Calculations on Sc4Co3Cu [P4/mmm] with r²SCAN yield a largest atomic moment of 1.26 μB, a magnetisation of 0.12 T, a size of the spin polarisation at Fermi level of 18 % and a lead of parallel spins over the best other order of 6 meV per magnetic atom.
With r²SCAN, we obtain for Co [Im-3m] a largest atomic moment of 2.03 μB, a magnetisation of 2.04 T, a size of the spin polarisation at Fermi level of 71 % and a lead of parallel spins over the best other order of 322 meV per magnetic atom. In experiments on Co (Im-3m), the ordered moment is 1.7 μB (film, for Co). In experiments on Co (bcc, Im-3m), the saturation magnetisation is 0.901 T (1.1 nm film on GaAs(001)).